| Formula | Symmetry | Case | expt. | Theory | Result |
|---|---|---|---|---|---|
| BiRb2CsF6 | R3, no. 146 | (0001) plane strained biaxially by +1%, remaining dimensions unchanged | - | hybrid DFT (HSE06) | calculated direct gap Eg,dir 6.214 eV; energy difference ΔE with respect to the unstrained lattice 0.952 meV per atom; average in-plane normal stress (+ tensile, − compressive) 0.619 GPa |
| galena (lead monosulfide) | Fm-3m, no. 225 | -0.5% [110] uniaxial strain | unstrained PbS (rocksalt, Fm-3m): smallest direct gap 0.41 eV (300 K, direct) | hybrid DFT (HSE06) | calculated direct gap Eg,dir 0.851 eV; energy difference ΔE with respect to the unstrained lattice 0.141 meV per atom; uniaxial stress (tension positive) -0.338 GPa |
| InB3N4 | P-43m, no. 215 | -1% isotropic strain within the (111) plane | - | hybrid DFT (HSE06) | calculated direct gap Eg,dir 4.582 eV |
| Pb7SSe5Te | R3m | - | - | HISS | calculated direct gap Eg,dir 0.834 eV |
| Ga2AgCuBr8 | C2, no. 5 | at p = 6 GPa | - | hybrid DFT (HSE06) | calculated direct gap Eg,dir 3.450 eV |
| ZrSi3C4 | Amm2, no. 38 | - | - | hybrid DFT (HSE06) | calculated direct gap Eg,dir 2.511 eV |
| Ag2Se (disilver selenide) | Cmcm, no. 63 | in the Ag2S lattice | unstrained Ag2Se (P212121): band gap 0.2 eV (polycrystal) | TASK | calculated direct gap Eg,dir 1.673 eV |
| CsInS2 | I-4m2 | - | - | DFT (LDA) | calculated direct gap Eg,dir 1.703 eV |
| CdZn2SeTe2 | I-4m2 | - | - | DFT (r2SCAN) | calculated direct gap Eg,dir 1.300 eV |
| Al2OsTi | F-43m, no. 216 | - | - | hybrid DFT (HSE06) | calculated direct gap Eg,dir 0.768 eV |
| ordered Cs0.5Rb1.5S | P-4m2, no. 115 | in the CsRb3Se2 lattice | - | HSE03 | calculated direct gap Eg,dir 2.427 eV |
| LiBaBi | P63/mmc | on the lattice of LiBaSb | - | SOGGA11-X | calculated direct gap Eg,dir 2.405 eV |
| RhNaSe2 | R-3m, no. 166 | - | - | r²SCAN-L | calculated direct gap Eg,dir 0.913 eV |
| InScYN3 | Imm2, no. 44 | -0.5% isotropic strain within the (001) plane | - | mTASK | calculated direct gap Eg,dir 2.641 eV |
| GeSi2N4 | Fd-3m | at 2.5 GPa | - | hybrid DFT (HSE06) | calculated direct gap Eg,dir 4.842 eV |
| Mg2OS | Pmmn, no. 59 | +1.6% isotropic strain within the (001) plane | - | hybrid DFT (HSE06) | calculated direct gap Eg,dir 4.306 eV |